Simulation summary

PBE gives hexagonal close-packed rhenium (under biaxial strain of +3% in the (11-20) plane, other dimensions fixed) a density of states within about 0.2 eV of the Fermi level of 0.861 states/eV per atom, an energy relative to the unstrained cell of 67.56 meV/atom and a mean in-plane stress, positive in tension of 22.34 GPa.
HSE06@PBE gives ordered Ga0.5Al0.5As (Cm, No. 8) (ε_[100] = +1.5%, uniaxial) a calculated band gap of 1.72 eV.
r2SCAN predicts that HfZrSn2S8 (C2/m, No. 12) has an electron effective mass of 0.25 electron masses.
PBEsol gives chalcopyrite silver indium disulfide (-2% equibiaxial strain in (110)) a calculated smallest direct gap of 0.271 eV. As measured, unstrained AgInS2 (chalcopyrite, I-42d) has a band gap of 1.9 eV (298 K, low-temperature form).
PBEsol predicts that lithium tetrathiophosphate (I-42m, No. 121) (at 5 GPa) (remark: doubtful) has a hole mass (harmonic mean over directions) of 1.003 m_e.
MACE-MPA-0+D3(BJ) (machine-learned potential) predicts that Pb3ZrTi2O9 (Pm, No. 6) has a lowest optical phonon at the zone centre (negative if imaginary) of 29.34 cm⁻¹.
r2SCAN predicts that BaSrZr2O6 (Amm2, No. 38) (+3.6% equibiaxial strain in (001)) has a calculated band gap of 3.39 eV.
PBE gives Zr4Ti2NbN7 (R-3m, No. 166) (+0.5% equibiaxial strain in (0001)) a volume of 11.3 Å³ per atom.
rigid-ion Morse (force field) gives CaZnO2 (P-4m2) (remark: doubtful: it relaxed to a cell whose proportions differ from the given one's by over 8%) a lowest optical phonon at the zone centre (negative if imaginary) of 149.7 cm⁻¹.
LDA predicts that NbTiO4 (P4/mmm) (+0.8% uniaxial strain along [001]) has a magnetic moment of 0.16 μB per atom.
MACE-MPA-0 (machine-learned potential) predicts that CdMnTe2 (Cm, No. 8) (ε_[010] = +1.2%, uniaxial) has an energy relative to the unstrained cell of 0.619 meV/atom and a uniaxial stress, positive in tension of 0.467 GPa.
PBE0@PBE gives α-trilithium antimonide a calculated smallest direct gap of 3.119 eV. Experimentally, Li3Sb (Fm-3m) has a smallest direct gap of 3.1 eV (film, optical).
SevenNet-l3i5 (machine-learned potential) gives WNbAl10 (P312, No. 149) (remark: without LO-TO splitting) a highest zone-center phonon of 323 cm⁻¹.
GW (G0W0 from PBE) predicts that YTaO4 (Cmmm) has a calculated smallest direct gap of 4.133 eV. Experiment gives YTaO4 (C2/c) a band gap of 5.0 eV (transmittance).
MACE-MPA-0 (machine-learned potential) gives GeSi6 (R3m, No. 160) (+1% equibiaxial strain in (0001)) a volume of 21.1 Å³ per atom.
r2SCAN gives Ba3MnNbO7 (Aea2, No. 41) a largest spin moment on one atom of 3.750 μB.